DFT results

* DyCuAs2 in P4/nmm: r2SCAN meta-GGA formation energy per atom -0.9 eV per atom
* KCu2S2 in I4/mmm: GGA-PBE magnetization M 0.0 μB/atom
* alpha-Hg2MoO4 in C2/c: r2SCAN+rVV10 mean atomic volume 16 Å³ per atom
* Tb2Mg3Ni2 in Cmmm: r2SCAN meta-GGA mean atomic volume 21 Å³ per atom [experiment: volume = 22.04 Å³/atom (295 K, diffraction)]
* KBiF4 in I41/amd: r2SCAN meta-GGA mass per unit volume 5.53 g cm⁻³, ΔE vs. competing phases 29 meV per atom, cohesion energy 3.85 eV per atom
* HF with trifluoroacetic acid, 290 °C, 10000 Pa: B3LYP-D3(BJ) saddle energies with OrbMol vibrations in Eyring rates (remark: the pressure is the additive's, beside 1,000 Pa of HF) ratio of additive-assisted to total nitride etch rate 0.91, log₁₀(nitride etch rate, nm/min) -1.45, log₁₀ of the nitride selectivity S_nitride 3.46
* YTeBr in Pmmn: rev-vdW-DF2 formation energy per atom -1.6 eV per atom
* tetragonal BaNi2As2 in I4/mmm: r2SCAN+rVV10 mean atomic volume 20 Å³ per atom